Computed values

Crystal, Space group, Case, Method, Remark, Result, measured
CuLa2Si, #47, -, r2SCAN meta-GGA, doubtful, mean Fermi velocity 3.609 10⁵ m/s, -
chalcopyrite copper indium sulfide, #122, -1.5% equibiaxial strain in (001), SOGGA, -, volume 20.3 Å³/atom, unstrained CuInS2 (I-42d): volume 21.04 Å³/atom (diffraction)
SrHN, #107, -, r²SCANh, -, theoretical band gap 2.97 eV, -
LuFrTe2, #194, -, PET-MAD-S 1.6 (machine-learned potential), -, volume 38.8 Å³/atom, -
AgSr2P, #166, -, HSE06 hybrid DFT, doubtful: it includes the strain energy of another functional's geometry, formation energy -0.71 eV/atom, -
AlBaSiF, #129, -, r2SCAN meta-GGA, without LO-TO splitting, highest zone-center phonon frequency 395 cm-1, -
Cu4CdS4Se, #160, -, PET-MAD-S 1.6 (machine-learned potential), -, formation energy -0.32 eV/atom, -
Mg5S4Te, I-4m2, "+2% biaxial strain in the (001) plane, other dimensions held", DFT-LDA, -, theoretical smallest direct gap 1.712 eV, -
ScBiS3, R3c, -1.6% uniaxial strain along [1-100], r²SCANh, -, "theoretical smallest direct gap 2.443 eV; energy relative to the unstrained cell 1.226 meV/atom; uniaxial stress, positive in tension -1.036 GPa", -
SnPb, #166, -, r2SCAN meta-GGA, -, lattice constant a 4.787 Å; lattice constant c 46.83 Å; density 6.987 g/cm³; mean distance to the nearest neighbour 2.907 Å; shortest distance from Sn to its first shell of neighbours 2.844 Å; longest distance from Sn to its first shell of neighbours 2.933 Å, -
InCu2Ta, #225, +1% equibiaxial strain in (110), r2SCAN meta-GGA, -, lowest optical phonon at the zone centre (negative if imaginary) 130.8 cm⁻¹, -
BiNbLu2O8, #5, -, SevenNet-0 (machine-learned potential), -, shear modulus (Hill average) 50.62 GPa; Young's modulus (Hill average) 134.9 GPa; Poisson's ratio (Hill average) 0.333; longitudinal speed of sound in a polycrystal 4.859 km/s; transverse speed of sound in a polycrystal 2.434 km/s; elastic Debye temperature 349.0 K, -
CdHgSSe, #160, -, PET-MAD-S 1.6 (machine-learned potential), without LO-TO splitting, highest zone-center phonon frequency 253 cm-1, -
Sb2GaN2As, #156, -, PET-OMat-S (machine-learned potential), without LO-TO splitting, highest zone-center phonon frequency 479 cm-1, -
GaIn5Rh4Ru2, #107, "uniaxial ε_[110] = +3%, ε_⊥ = 0", PET-MAD-S 1.6 (machine-learned potential), -, "energy relative to the unstrained cell 9.302 meV/atom; uniaxial stress, positive in tension 5.974 GPa", -
GaZn2AgS4, #121, -, r²SCAN+D4, -, mean electronic relative permittivity 5.854; long-wavelength refractive index (mean over directions) 2.420; birefringence (extraordinary less ordinary index) -0.021, -
Mn3V6Ti2Hf, #71, -, HISS, -, volume 13.5 Å³/atom, -
Mg2Rh6C, Fm-3m, -, PET-MAD-S 1.6 (machine-learned potential), -, lowest optical phonon at the zone centre (negative if imaginary) 108.4 cm⁻¹, -
ordered Mg0.5Hg0.5S, #156, -, DFT (PBEsol), without LO-TO splitting, highest zone-center phonon frequency 351 cm-1, -
CaMg3O2S2, C2, -, r²SCAN+rVV10, -, hole mass (harmonic mean over directions) 2.293 m_e, -
Ba (barium), #229, +1.5% equibiaxial strain in (001), r²SCAN+D3(BJ)-ATM, -, volume 64.4 Å³/atom, "unstrained Ba (Im-3m): volume 63.44 Å³/atom (300 K, diffraction)"
Cu2Ti3, #139, 4 GPa, r2SCAN meta-GGA, without LO-TO splitting, highest zone-center phonon frequency 308 cm-1, -
TlCdCsF4, #107, -, GW (G0W0 from PBEsol), -, theoretical smallest direct gap 6.616 eV, -
NiSi (nickel monosilicide), #129, -, r2SCAN meta-GGA, -, volume 11.4 Å³/atom, NiSi (Pnma): volume 12.10 Å³/atom (diffraction)
ZrCu2Hg, Fm-3m, on the lattice of ZrCu2Zn, DFT (PBEsol), without LO-TO splitting, highest zone-center phonon frequency 238 cm-1, -
GaB4As2P2Sb, #1, -, r2SCAN meta-GGA, -, volume 15.2 Å³/atom, -
Heusler InCu2Ti, -, -, DFT (PBEsol), -, theoretical band gap 0.00 eV, -
CaPb2MoO6, C2/m, -, HSE06 hybrid DFT, without LO-TO splitting, highest zone-center phonon frequency 796 cm-1, -
B3 magnesium telluride, -, -, GW (G0W0 from r²SCAN), -, theoretical band gap 4.03 eV, band gap 3.5 eV (quoted in the Experimental column of Table 1)
AuCs3Br2, #139, -, N12, -, lowest optical phonon at the zone centre (negative if imaginary) 22.66 cm⁻¹, -
Mg2ScWS3O3, P1, -, WC, "doubtful: a missing or small moment may come from starting with too little spin, or none", density of states within about 0.2 eV of the Fermi level 0.338 states/eV per atom, -
Heusler TiCo2Mn, #225, in the MnCo2Sn lattice, PET-OMat-S (machine-learned potential), -, lowest optical phonon at the zone centre (negative if imaginary) 183.7 cm⁻¹, -